| Compound | Space group | Functional | Result | experimental value |
|---|---|---|---|---|
| Pt2IrTe6 | P-31m, No. 162 | r2SCAN+rVV10 | E_f -0.4 eV/atom | - |
| CuAlP2S6 | R3, No. 146 | r2SCAN+rVV10 | dE_g/dP 60.1 meV/GPa; theoretical dE_g/d ln V -1.67 eV; theoretical V(∂Eg^dir/∂V) -1.49 eV; bulk modulus of elasticity 27.8 GPa | - |
| LiTl3Zr2S6 | C2/m, No. 12 | r²SCAN | Li-site Vzz -0.022 ×10²¹ V/m²; quadrupole asymmetry parameter for lithium 0.27; magnitude of the Li quadrupole coupling constant 0.021 MHz; Li NQR frequency ν_NQR (highest line) 0.011 MHz; Zr-site Vzz -0.30 ×10²¹ V/m²; quadrupole asymmetry parameter for zirconium 0.59 | - |
| EuRuGe | P4/nmm | r²SCAN | magnetic moment per atom 2.4 μB/atom | - |
| La8Ru3Ir | Cm, No. 8 | r²SCAN | mean atomic volume 36 Å³/atom | - |
| MnPd12In3 | P4/mmm | r²SCAN | In 5p electron count per atom (filled states) 1.9; centroid of the occupied In 5p PDOS (EF = 0) -3.64 eV | - |
| SiF4 | I-43m, No. 217 | r2SCAN+rVV10 | Si-site Vzz 0.00 ×10²¹ V/m²; F-site Vzz 11.7 ×10²¹ V/m²; quadrupole asymmetry parameter for fluorine 0.00 | - |
| Tl3Bi2SbTe6 | C2/m, No. 12 | HSE | theoretical band-gap energy 0.5 eV | - |
| C10H14Cu2N4O8 | P-1, No. 2 | r2SCAN+rVV10 | Cu 3d electron count per atom (filled states) 9.2; centroid of the occupied Cu 3d PDOS (E_VBM = 0) -2.08 eV; C 2p electron count per atom (filled states) 2.5; centroid of the occupied C 2p PDOS (E_VBM = 0) -5.32 eV; O 2p electron count per atom (filled states) 4.9; centroid of the occupied O 2p PDOS (E_VBM = 0) -3.88 eV | - |
| InPuOTe2 | P4/nmm, No. 129 | r2SCAN+rVV10 | mean atomic volume 26 Å³/atom | - |
| Ga2RhC4O4Cl7 | P-1, No. 2 | r2SCAN+rVV10 | nearest-neighbour C–O distance 1.13 Å; nearest-neighbour Rh–C distance 1.95 Å; nearest-neighbour Ga–Cl distance 2.14 Å | - |
| C3H3Cu3I3N3 | Pnma, No. 62 | r2SCAN+rVV10 | mean net atomic charge of Cu from Bader analysis 0.48 e; mean net atomic charge of C from Bader analysis 1.16 e; mean net atomic charge of N from Bader analysis -1.33 e; mean net atomic charge of H from Bader analysis 0.13 e; mean net atomic charge of I from Bader analysis -0.44 e | - |
| Sc4PdGa2Al | R-3m, No. 166 | r²SCAN | D(EF) 0.51 per eV per atom | - |
| SrAl2Si2O8 | C2/c, No. 15 | r²SCAN | dE_g/dP 45.6 meV/GPa; theoretical dE_g/d ln V -4.16 eV; theoretical V(∂Eg^dir/∂V) -4.38 eV; bulk modulus of elasticity 91.1 GPa | bulk modulus = 84 GPa (monoclinic feldspar, single crystal, single-crystal XRD in diamond-anvil cell) |
| Sr4Ta2O9 | Pbcn, No. 60 | r²SCAN | b-axis hole mass mh,b 9.9 m_0; hole effective mass along [100] 13 m_0; effective mass of holes in the c direction 28 m_0 | - |
| YNi3Cu2 | P6/mmm, No. 191 | r²SCAN | D(EF) 0.65 per eV per atom | - |